First-principles data

Experimentally, Ag2Se (P212121) has a volume of 19.86 Å³/atom (290 K, diffraction). Within r2SCAN, cubic silver selenide (Ag2Se) (Pn-3m, #224) is found to have a volume of 30 Å³ per atom. Li2PbSi (F-43m) was studied in rSCAN, where its volume equals 21 Å³ per atom. Within PET-MAD-S 1.6 (machine-learned potential), TiNbRh6Ga4 (Cmmm) is found to have a lowest optical phonon at the zone centre (negative if imaginary) of 67.65 cm⁻¹. trigonal PtPdTe3Se (P3m1, #156) was studied in HSE12s, where its density of states within about 0.2 eV of the Fermi level equals 0.296 states/eV per atom.